formula & space group & case & functional & remark & result & experiment \\
\hline
Ge$_2$SeTe & Cm & (010) surface, 6.1 Å film & vdW-DF3-opt2 & - & calculated smallest direct gap 0.837 eV & - \\
NaLiSeO$_4$ & I$\bar{4}$ & (100) surface, 5.3 Å film & hybrid DFT (HSE06) & - & calculated smallest direct gap 6.189 eV & - \\
WMoS$_3$Se & P2/m & freestanding sheet, 1 layer & DFT (LDA) & - & calculated smallest direct gap 1.712 eV & - \\
In2Ga3AsSb4 & Imm2 & (100) surface, 8.7 Å film & HSE03 & - & calculated smallest direct gap 1.010 eV & - \\
GaAl$_4$P$_4$As & Cm & (010) surface, 7.8 Å film & TM & - & calculated smallest direct gap 1.579 eV & - \\
Cd$_2$Zn$_3$S$_2$Te$_3$ & R3m & - & DFT (PBEsol) & doubtful: the gap is so narrow that the bands may be crossed or inverted & calculated smallest direct gap 0.043 eV & - \\
Ga3P2As & Cc & (010) surface, 5.8 Å film & HISS & - & calculated smallest direct gap 1.559 eV & - \\
molybdenum ditelluride & P$\bar{6}$m2 & freestanding sheet, 2 layers & HISS & - & calculated smallest direct gap 1.467 eV; hole mass (harmonic mean over directions) 0.521 m_e & MoTe2 (P63/mmc): smallest direct gap 1.06 eV (roughly, as the A exciton's energy, at an unstated temperature, by spectroscopic ellipsometry, on exfoliated multilayer flakes) \\
Fr$_3$IrF$_6$ & Fm$\bar{3}$m & (110) surface, 6.8 Å film & HSE12s & doubtful: the cells may differ in a second way, such as a distortion that only some of them made, so their differences needn't come from the stated change & calculated smallest direct gap 3.255 eV & - \\
MgBiS2Br & C2/m & (100) surface, 18.9 Å film & rMS-RPBEl & - & calculated smallest direct gap 1.557 eV & - \\
Hf$_2$CN$_4$ & P$\bar{3}$m1 & (10$\bar{1}$1) surface, 11.3 Å film & rMS-RPBEl & - & calculated smallest direct gap 2.995 eV & - \\
YLF (lithium yttrium fluoride) & - & (001) surface, 13.3 Å film & HISS & - & calculated smallest direct gap 10.12 eV & bulk LiYF4 (scheelite, I41/a): band gap 10.0 eV \\
tetragonal Li2RbF3(100) slab & I4/mmm, tetragonal & 3.9 Å film & HISS & - & calculated smallest direct gap 8.434 eV & - \\
silver zinc phosphate & I$\bar{4}$ & (100) surface, 12.8 Å film & DFT (LDA) & - & calculated smallest direct gap 1.892 eV & - \\
InAl$_2$As$_2$Sb & I$\bar{4}$m2 & (100) surface, 10.6 Å film & hybrid DFT (HSE06) & - & calculated smallest direct gap 1.691 eV & - \\
barium tin oxide & R$\bar{3}$ & (11$\bar{2}$0) surface, 5.7 Å film & AM05 & - & calculated smallest direct gap 2.683 eV & bulk BaSnO3 (Pm-3m): smallest direct gap 3.5 eV (single crystal, onset of direct absorption, approximate, ellipsometry) \\